Calculated properties

1. TiSn2S4Se2 [P-3m1, no. 164]: rVV10 ΔEf -0.69 eV per atom
2. stannite copper zinc germanium selenide, -3.6% uniaxial strain along [100]: PET-MAD-S 1.6 (machine-learned potential) volume 21.6 Å^3/atom [experiment: unstrained Cu2ZnGeSe4 (I-42m): volume = 21.73 Å³/atom (diffraction)]
3. WTi3N4 [Cmm2], on the lattice of WMo3N4: DFT (r2SCAN) (remark: doubtful) electron-phonon mass enhancement parameter λ 0.385, electronic mean free path at T = 300 K 3.537 nm
4. Be5Co [F-43m, no. 216]: OFR2 density of electronic states g(E) within roughly 0.2 eV on either side of the Fermi level 0.464 states/eV per atom
5. Cu2In2Te3S [C2, no. 5]: DFT-PBEsol Hill shear modulus 21.79 GPa, Hill-averaged Young's modulus 57.83 GPa, highest zone-center phonon frequency of the computed cell 291.0 cm-1, E_mix (ref. CuInS2 and CuInTe2, both I-42d) 17.88 meV per atom, Poisson's ratio (Hill) 0.327, polycrystalline longitudinal sound velocity 3.788 km/s
6. GeSc2Te4 [R-3m, no. 166], +1.5% biaxial strain in the (0001) plane: DFT (LDA) volume 27.7 Å^3/atom
7. Cu3Al [I4/mmm, no. 139]: DFT (LDA) volume 11.6 Å^3/atom
8. Ca3BrCl5 [Amm2, no. 38]: DFT (LDA) (remark: doubtful) hole effective mass mh* harmonically averaged over directions 3.121 m₀
9. MgZnS2 [P3m1, no. 156], at 8 GPa: DFT (r2SCAN) isotropic average of the lattice thermal conductivity tensor at 300 K 14.56 W/(m K), in-plane (⊥ c) lattice thermal conductivity at 300 K 15.85 W/(m K), lattice thermal conductivity parallel to c (300 K) 11.99 W/(m K), average κL at 300 K (isotopically pure) 15.32 W/(m K)
10. MgYAlGe2 [P3m1, no. 156]: DFT (LDA) ΔEf -0.55 eV per atom
11. Ca2MgN2 [Cc, no. 9]: DFT-PBEsol ΔEf -0.79 eV per atom
12. Al2Te3 (aluminum telluride) [Imm2, no. 44]: DFT-PBEsol volume 31.3 Å^3/atom
13. Fe3Ge [Pm-3m], -3% uniaxial strain along [111], other dimensions held: DFT (r2SCAN) wavenumber of the lowest-lying optical phonon at the Brillouin zone centre (negative if imaginary) 201.8 cm-1
14. Al2S2ClBr [Cm, no. 8], +2.4% biaxial strain in the (010) plane: r²SCAN+D3(BJ) computed band-gap energy 3.85 eV
15. Ba3Be3AsP2H3 [R3, no. 146]: DFT (LDA) ΔEf -0.77 eV per atom
16. VSi2 [Fddd], -1% biaxial strain in the (100) plane: hybrid DFT (HSE06) volume 12.2 Å^3/atom [experiment: unstrained VSi2 (P6422): volume = 12.82 Å³/atom (diffraction)]
17. CsPdBr3 [C2/m, no. 12], +3% biaxial strain in the (100) plane: r²SCAN+D3(BJ)-ATM volume 37.1 Å^3/atom
18. Pb4S2SeTe [Cm]: MS0 computed lowest direct bandgap 0.580 eV
19. LaIrBiO6 [P312, no. 149]: MACE-MPA-0 (machine-learned potential) (remark: without LO-TO splitting) highest phonon wavenumber at q = 0 (without LO–TO splitting) 589 cm-1
20. HfTiSnPtSe8 [P2/m, no. 10]: rVV10 volume 24.5 Å^3/atom
21. ScHOSe [P21/m, no. 11]: DFT (r2SCAN) (remark: without LO-TO splitting) highest phonon wavenumber at q = 0 (without LO–TO splitting) 3609 cm-1
22. IrSF [P3m1], at 2 GPa: vdW-DF-C09 (remark: without LO-TO splitting) highest phonon wavenumber at q = 0 (without LO–TO splitting) 472 cm-1
23. Sr2Ca2Ru4Si3Ge [I4mm, no. 107]: PET-OMAD-S (machine-learned potential) volume 20.8 Å^3/atom
24. L-antimony(III) oxyfluoride: DFT (LDA) volume 15.3 Å^3/atom [experiment: volume = 16.62 Å³/atom (diffraction)]